{"formula": "KBiTi2O6", "sg": "Fm-3m, cubic", "xc": "HSE06+D3(BJ)-ATM", "computed band gap [eV]": 2.85, "lab value": "K0.5Bi0.5TiO3 (alloy, P4mm): optical gap 3.01 eV (ceramic, direct-gap Tauc plot, UV-visible Tauc plot)"}
{"formula": "delta-TiH2", "sg": "Fm-3m", "case": "+2.4% uniaxial strain along [111], other dimensions held", "xc": "DFT (r2SCAN)", "density of states within about 0.2 eV of the Fermi level [states/eV per atom]": 0.519, "mean Fermi velocity [10⁵ m/s]": 1.902, "energy relative to the unstrained cell [meV/atom]": 0.642, "uniaxial stress, positive in tension [GPa]": 2.491}
{"formula": "ordered Sn0.25Si0.75", "sg": "P-4m2, tetragonal", "xc": "DFT (PBE)", "volume [Å³ per atom]": 23.9}
{"formula": "fcc Ti", "xc": "DFT (PBEsol)", "elastic constant C44 [GPa]": 59.22, "Drude plasma energy (mean over directions) [eV]": 6.077, "resistivity times mean free path, ρλ (mean over directions) [10⁻¹⁶ Ω m²]": 5.211, "Poisson's ratio (Hill average)": 0.353, "longitudinal speed of sound in a polycrystal [km/s]": 5.865, "transverse speed of sound in a polycrystal [km/s]": 2.796, "lab value": "Ti (P63/mmc): plasma energy 2.52 eV (Drude fit by eye to infrared optical constants), Poisson's ratio 0.34 (>99% purity), transverse speed of sound 3.125 km/s (polycrystal, 295 K); Ti (phase not stated): longitudinal speed of sound 6070 m/s, or 6.07 km/s (polycrystal, 293 K, isotropic, unbounded solid)"}
{"formula": "Nb3Mo3Al2", "sg": "Pmm2, orthorhombic", "xc": "PET-MAD-S 1.6 (machine-learned potential)", "volume [Å³ per atom]": 16.3}
{"formula": "ordered Al0.5Ga0.5N", "sg": "P4/mmm, tetragonal", "case": "+1% uniaxial strain along [110], other dimensions held", "xc": "DFT (PBEsol)", "static permittivity": 32.8}
{"formula": "ordered MgTe0.5S0.5", "sg": "P4/mmm, tetragonal", "xc": "GW (G0W0 from LDA)", "computed band gap [eV]": 2.00}
{"formula": "orthorhombic PdS2", "case": "-0.5% biaxial strain in the (001) plane", "xc": "rev-vdW-DF2", "longest distance from S to its first shell of neighbours [Å]": 2.344, "strain normal to the (001) plane [%]": 1.242}
{"formula": "ordered Ge1.5Si1.5N4", "sg": "P-6, hexagonal", "xc": "PBE+D3", "mean electron mass [electron masses]": 0.41}
{"formula": "C54 TiSi2", "sg": "Fddd", "case": "at 6 GPa", "xc": "DFT (r2SCAN)", "density of states within about 0.2 eV of the Fermi level [states/eV per atom]": 0.332}
{"formula": "B2 SiRu", "xc": "DFT (PBE)", "density [g/cm³]": 8.485, "mean distance to the nearest neighbour [Å]": 2.542, "lattice constant a [Å]": 2.935, "mean distance from the Si site to its 8 nearest neighbours [Å]": 2.542, "lab value": "density 8.5 g/cm³ (β, B2), a = 2.9 Å (α, CsCl type)"}
{"formula": "ScGa2Al3N6", "sg": "Cm", "xc": "DFT (PBE)", "hole mass (harmonic mean over directions) [m_e]": 1.050}
{"formula": "cubic CsPbBr3", "case": "-2.4% uniaxial strain along [111]", "xc": "DFT (PBEsol)", "energy relative to the unstrained cell [meV/atom]": 0.882, "uniaxial stress, positive in tension [GPa]": -0.275}
{"formula": "HfZrTi2O8", "sg": "P2/m", "xc": "DFT (PBE)", "energy of formation [eV per atom]": -3.08}
{"formula": "CaNiOS", "sg": "Pmmm, orthorhombic", "xc": "SCAN", "net moment [μB per atom]": 0.29}
{"formula": "In4Te2SeS", "sg": "Cm, monoclinic", "xc": "PET-OMat-S (machine-learned potential)", "volume [Å³ per atom]": 31.2}
{"formula": "InB3N2P2", "sg": "P3m1, trigonal", "xc": "PBE+D3(BJ)", "density of states within about 0.2 eV of the Fermi level [states/eV per atom]": 0.213}
{"formula": "WMoN2", "sg": "P-3m1", "xc": "DFT-LDA", "energy of formation [eV per atom]": -0.95}
{"formula": "Na2CO3", "sg": "C2/m, monoclinic", "case": "-1.5% biaxial strain in the (001) plane", "xc": "mBJ", "remark": "doubtful", "hole mass (harmonic mean over directions) [m_e]": 3.889}
{"formula": "GaAl2N3", "sg": "Cm", "case": "-1.2% uniaxial strain along [100]", "xc": "DFT-LDA", "computed smallest direct gap [eV]": 3.278, "lab value": "GaAl2N3 (alloy, P63mc): band gap 4.87 eV (film, optical transmittance and reflectance)"}
{"formula": "MgSnN2", "sg": "P3m1, trigonal", "case": "+1.6% biaxial strain in the (11-20) plane, other dimensions held", "xc": "WC", "energy relative to the unstrained cell [meV/atom]": 5.763, "mean in-plane stress, positive in tension [GPa]": 3.931}
{"formula": "zinc-blende Si0.5Ge0.5", "xc": "GFN1-xTB (tight binding)", "shear modulus (Hill average) [GPa]": 39.29, "Young's modulus (Hill average) [GPa]": 100.6, "energy relative to the P3m1 structure [meV/atom]": -2.03}
{"formula": "HfSnSi2O8", "sg": "I-4m2, tetragonal", "xc": "DFT (PBE)", "computed band gap [eV]": 2.87}
{"formula": "rhombohedral perovskite LaMnO3", "xc": "RPBE", "largest spin moment on one atom [μB]": 3.679, "lab value": "LaMnO3 (orthorhombic, Pnma): ordered moment 3.7 μB (for Mn, 4.2 K)"}